Computed values

hexagonal Ti3Sn | r2SCAN+SOC | density of states within about 0.4 eV of the Fermi level: 1.103 states/eV per atom
AgInSeTe(010) (Cc, no. 9), 4.4 Å thick film | sX-LDA | calculated band gap: 2.22 eV
TiW3 (Immm, no. 71) | PBEsol+DMFT | largest lasting moment of a d shell in the paramagnet: 0.103 μB | largest instantaneous moment of a d shell: 1.585 μB | mass enhancement of the quasiparticles: 1.052
Mg2Ni3As(10-10) (P63/mmc, no. 194), 4.3 Å thick film | HSE06 (remark: doubtful: it includes the strain energy of another functional's geometry) | surface energy: 1.55 J/m2
CsRbLi2Se2 (P4mm, no. 99), neutral vacant Se site (Va_Se) (site 2 of 2), cell size N_atoms = 48 | r²SCAN | mean outward shift of the defect site's first shell of neighbours: 0.052 Å | largest shift of a host atom: 0.094 Å
V5W4Ru (P4/mmm), (101) surface, 8.9 Å film | r2SCAN+D3(BJ)-ATM | surface energy: 3.91 J/m2
ScGeO, (100)-oriented film, film thickness ~7 Å, plane indexed on the ordered lattice, La replacing the outermost Sc atoms | HSE06 | calculated band gap: 0.00 eV
Cd6SSe2Te3 (Pmm2, no. 25), neutral Te on the Cd site (Te_Cd) (site 1 of 4), cell size N_atoms = 24 | r2SCAN+D3(BJ) (remark: doubtful: the moment doesn't fit the electron count, so bands are partly filled on this k-mesh) | calculated gap between filled and empty levels: 0.000 eV
Ta3Re3S11Cl (P1), middle pair | HSE06+D3(BJ) (remark: doubtful: it includes the strain energy of another functional's geometry) | interaction energy of the pair (negative for attraction): 0.637 eV
K4LiAg3Ti2S8 (P1, no. 1) | HSE06 (remark: doubtful: it includes the strain energy of another functional's geometry) | energy of mixing from K2Ag2TiS4 and K2Li2TiS4 in the P1 structure: -5.967 meV/atom
Rb3PtO4 (I4/mmm, no. 139), neutral vacant Rb site (Va_Rb) (8-fold site), cell size N_atoms = 32 | PBEsol | density of states within about 0.4 eV of the Fermi level: 0.981 states/eV per atom
HfZr3N2(010) (Amm2, no. 38), 11.4 Å thick film | HSEsol | density of states within about 0.2 eV of the Fermi level: 0.434 states/eV per atom
inverse Heusler Mn2CoGa(110) (F-43m, no. 216), 8.0 Å thick film | HISS | net magnetic moment: 2.32 μB/atom
Hf4Zr4Mo3WIr4 (P-43m) | HSE06 | density of states within about 0.4 eV of the Fermi level: 0.642 states/eV per atom | energy of mixing from HfZrMoIr and HfZrWIr in the F-43m structure: -0.592 meV/atom
MnCoPt6 (P4/mmm, no. 123), neutral vacant Co site (Va_Co), cell size N_atoms = 32 | r²SCAN (remark: not the ground state; doubtful) | net spin moment of the cell: 28.8 μB
AlAs(110), 4.0 Å thick film | PBEsol+D3(BJ) (remark: doubtful: it includes the strain energy of another functional's geometry) | surface energy: 0.90 J/m2
Ru3Ir2Cu2Al3 (P-1, no. 2), neutral Ru on the Ir site (Ru_Ir), pure-element reservoirs, 30-atom supercell | r2SCAN+SOC (remark: doubtful: it includes the strain energy of another functional's geometry) | formation energy: 0.63 eV
Li2BaSiTe4 (I-42m, no. 121) | r²SCAN | volume: 31.9 Å³/atom
FeAlF6 (R-3), neutral Al vacancy, 32-atom cell, from the pure elements | mBEEF (remark: doubtful: it includes the strain energy of another functional's geometry) | formation energy: 14.59 eV
triclinic BiNbO4, In-for-Bi substitution (In_Bi) (7-fold site), 1-in-4 replacement | HSE06 | calculated widest gap near the Fermi level: 3.872 eV | calculated gap between filled and empty levels: 3.872 eV; vs measured: undoped BiNbO4 (P-1): band gap 3.36 eV (powder, diffuse reflectance)
HfZrSn2S8(100) (I-4m2, no. 119), 12.5 Å thick film | LDA | electron affinity: 5.59 eV
Ca3RhGa3Ge2 (P-62m) | PBEsol (remark: without LO-TO splitting) | highest zone-center phonon frequency: 243 cm-1
MgPd2Ag6 (C2/m), (001) surface, 12.0 Å film | PBEsol | surface energy: 1.28 J/m2
WRu2Zn(110) (P4/mmm, no. 123), 4.3 Å thick film | vdW-DF3-opt1 | density of states within about 0.2 eV of the Fermi level: 1.027 states/eV per atom